When Fe3Al2Si4 in Cmcm is calculated with vdW-DF-cx, the calculated bandgap energy is 0.00 eV. We ran HSE06+D3 on DyFeO3 in #62 and found that its formation energy from the elements is -2.85 eV atom⁻¹. Measurements on DyFeO3 (Pnma) find a formation enthalpy of -1370 kJ/mol (298.15 K, solid-state electrochemical cells and DSC). When chalcanthite (CuSO4·5H2O) is calculated with r2SCAN0, the volume is 8.4 Å³/atom. In experiments on it, the volume is 8.54 Å³/atom (100 K, diffraction). We ran PBE+U on calcite-type FeBO3 (remark: the highest polar mode's) and found that its transverse optical phonon frequency at the Γ point is 1167 cm^-1. We ran DFT-PBEsol on AgAsSe2 in R-3m and found that its formation energy from the elements is -0.09 eV atom⁻¹. When AgAsSe2 (phase not stated) is measured, the formation enthalpy is -54.4 kJ/mol (298 K, EMF). When Cs2SnI6 in #225 is calculated with HSEsol, the lattice parameter a is 11.615 Å. Experiment gives Cs2SnI6 (Fm-3m) a = 11.628 Å (cubic, powder, 298 K, XRD Rietveld refinement). When NbF5 in #12 is calculated with revPBE+D3, the lattice parameter a is 9.846 Å, the unit-cell parameter b is 14.757 Å, the c-axis length is 5.280 Å and the angle between the a and c axes is 95.47 °. As measured, it has a = 9.627, b = 14.456, c = 5.128 Å (293 K, powder XRD, on the paper's own axes). We ran LAK on Zr2SnC MAX phase and found that its bulk modulus B0 is 129 GPa. When Er3Al5O12 garnet is calculated with B3LYP, the volume is 10.8 Å³/atom. Experiment gives it a volume of 10.72 Å³/atom (102 K, diffraction). We ran LAK on filled skutterudite PrFe4P12 and found that its lattice parameter a is 7.863 Å. Measurements on it find a = 7.812 Å (single crystal, 300 K, synchrotron X-ray azimuthal scan). We ran r2SCANh on α-Cd3As2 in #142 and found that its volume is 25.9 Å³/atom. Experiment gives it a volume of 25.36 Å³/atom (100 K, diffraction). We ran revPBE+D3 on karrooite (MgTi2O5) in #63 and found that its lattice parameter a is 3.729 Å, its unit-cell parameter b is 9.753 Å and its c-axis length is 10.030 Å. Experimentally, it has a = 3.739, b = 9.719, c = 10.016 Å (powder XRD, on the paper's own axes). We ran BEEF-vdW on sinoite (Si2ON2) and found that its volume is 12.0 Å³/atom. Experiment gives Si2ON2 (Cmc21) a volume of 11.70 Å³/atom (diffraction). When CoB in Pnma is calculated with PBE+D3, the formation energy from the elements is -0.45 eV atom⁻¹. When DyCuGe in P63mc is calculated with rVV10, the formation energy from the elements is -0.65 eV atom⁻¹. When cubic Laves phase GdAl2 is calculated with AM05, the spin moment per Gd atom is 7.12 μ_B. We ran vdW-DF-cx on L21 Ni2MnIn and found that its spin moment per Ni atom is 0.35 μ_B and its spin moment per Mn atom is 3.47 μ_B. In the lab, it shows an ordered moment of 0.2 μB (for Ni, 50 K, neutron powder diffraction) and an ordered moment of 3.7 μB (for Mn, 15 K, XMCD). When ZnTe in F-43m is calculated with LAK, the longitudinal sound speed is 3.86 km/s, the vT is 2.16 km/s and the θD is 227 K. In experiments on it, the longitudinal speed of sound is 3.8 km/s (298 K) and the Debye temperature is 219.3 K (calorimetric, extrapolated to 0 K). When orthorhombic perovskite NaOsO3 is calculated with DFT-r2SCAN, the elastic constant C33 is 270 GPa, the elastic constant C44 is 73.1 GPa and the elastic constant C66 is 79.3 GPa. We ran HSE06+D3 on rhombohedral KIO3 (remark: of the electrons alone, at long wavelengths) and found that its refractive index (RI) is 1.84 and its birefringence is 0.145. As measured, KIO3 (triclinic, P1) has a refractive index of 1.8317 (single crystal, at 589 nm, middle principal value, 298 K). When Bi12GeO20 in I23 is calculated with r2SCAN0, the lattice parameter a is 10.138 Å. When it is measured, a = 10.146 Å (cubic, 298 K). When AgSbO3 in Fd-3m is calculated with RPBE, the volume is 14.6 Å³/atom. In the lab, it shows a volume of 13.44 Å³/atom (298 K, diffraction). When hcp Hf is calculated with r2SCAN+rVV10, the lattice parameter a is 3.186 Å and the c-axis length is 5.028 Å. Experimentally, it has a = 3.19, c = 5.05 Å (hcp). When monoclinic GaTe is calculated with DFT-HSE06, the formation energy from the elements is -0.47 eV atom⁻¹. As measured, GaTe (C2/m) has a formation enthalpy of -78 kJ/mol (298 K, calorimetry).